First-principles data

tetragonal Sc16CdGe11 (P-4, tetragonal) was studied in r²SCAN, where its calculated band gap equals 0.00 eV. As measured, VMoO5 (P4/n) has a band gap of 1.6 eV (photoacoustic spectroscopy). Within r2SCANh, orthorhombic VMoO5 (Pnma, orthorhombic) is found to have a calculated band gap of 1.61 eV. Within HSE, CsAlO2 (Fd-3m) is found to have a calculated band gap of 6.22 eV. Within HSE, hexagonal W4B7N7S8 (P-6, hexagonal) is found to have a calculated band gap of 1.49 eV. Experiment gives SrGeO3 (C2/c) a band gap of 5.2 eV (optical transmission). Within r²SCAN, pseudowollastonite-type SrGeO3 is found to have a calculated band gap of 4.13 eV. tetragonal Ga3BAs4 (I-42m, tetragonal) was studied in HSE, where its calculated band gap equals 1.60 eV. monoclinic Li2Ba2Mg2Al2GeSiN8 (C2, monoclinic) was studied in DD-r2SCANH with spin-orbit coupling, where its calculated band gap equals 4.22 eV. Bi2ZnO5 (Pbca) was studied in HSE, where its calculated band gap equals 1.40 eV. Within HSE, monoclinic Ba2TaN3 (C2/c, monoclinic) is found to have a calculated band gap of 2.99 eV. Within GW (G0W0@r2SCAN), triclinic Ga2Al5IrO12 (P-1, triclinic) (start: r²SCAN) is found to have a calculated band gap of 4.14 eV. Within r²SCAN, Zr16PbC8Te7 (P-6m2) is found to have a calculated band gap of 0.00 eV. Within HSE, orthorhombic Hf2Sn3O10 (Cmmm, orthorhombic) is found to have a calculated band gap of 3.35 eV. Within HSE, orthorhombic In2Te2S (Imm2, orthorhombic) is found to have a calculated band gap of 1.82 eV. Within HSE, tetragonal GdAg4Cu4In3Ga4Se16 (P-4, tetragonal) is found to have a calculated band gap of 1.19 eV. orthorhombic Mg25SnSe27 (Imm2, orthorhombic) was studied in HSE, where its calculated band gap equals 0.97 eV. orthorhombic Rb2GeCl4 (Pnma, orthorhombic) was studied in HSE, where its calculated band gap equals 4.65 eV. orthorhombic Be9Zn3As4Te6 (C222, orthorhombic) was studied in r²SCAN, where its calculated band gap equals 1.02 eV. As measured, B2O3 (α, hexagonal, P3121) has a band gap of 9.0 eV. B2O3 (Pbcn) was studied in HSE, where its calculated band gap equals 10.59 eV. triclinic GdAg15Al7[BO3(OH)](BO4)7 (P1, triclinic) was studied in r²SCAN, where its calculated band gap equals 1.27 eV. Within r²SCAN, Ca3Pd4Sn13 (Pm-3n) is found to have a calculated band gap of 0.00 eV. When BaBi4Ti4O15 (orthorhombic Aurivillius, Cmc21) is measured, the optical gap is 3.2 eV (direct, UV-vis absorption). monoclinic BaBi4Ti4O15 (Cc, monoclinic) was studied in HSE, where its calculated band gap equals 3.07 eV. Within r²SCAN, monoclinic Zn2Ge2AsP3 (C2, monoclinic) is found to have a calculated band gap of 1.34 eV. Within r²SCAN, CsLuAu2Sb2 (P63/mmc) is found to have a calculated band gap of 0.00 eV. monoclinic Hg4Zn3BeSe8 (C2, monoclinic) was studied in G0W0 with spin-orbit coupling, where its calculated band gap equals 1.22 eV. orthorhombic Mn3Co7Si2 (Immm, orthorhombic) was studied in r²SCAN, where its calculated band gap equals 0.00 eV. trigonal NiHf2S4 (P-3m1, trigonal) was studied in r²SCAN, where its calculated band gap equals 0.00 eV. Within HSE, Sn2Ta2O7 (I-42d) is found to have a calculated band gap of 2.20 eV. Within HSE, monoclinic CsRbTlAlS4 (C2/c, monoclinic) is found to have a calculated band gap of 2.55 eV. triclinic Na2Cr2O7 (P-1, triclinic) was studied in HSE, where its calculated band gap equals 4.08 eV. Within HSE, monoclinic Ag2BeSiSe2S2 (Pc, monoclinic) is found to have a calculated band gap of 2.97 eV. tetragonal Cs2CuGaP2 (P42/m, tetragonal) was studied in r²SCAN, where its calculated band gap equals 1.22 eV. Pt6Sn5 (C2/c) was studied in GGA-PBEsol, where its calculated band gap equals 0.00 eV.